DFT results

Within PET-OMAD-S (machine-learned potential), ZnGeAs2 in No. 39 is found to have a mean atomic volume of 22.5 Å³/atom. As measured, ZnGeAs2 (I-42d) has a volume of 22.40 Å³/atom (diffraction).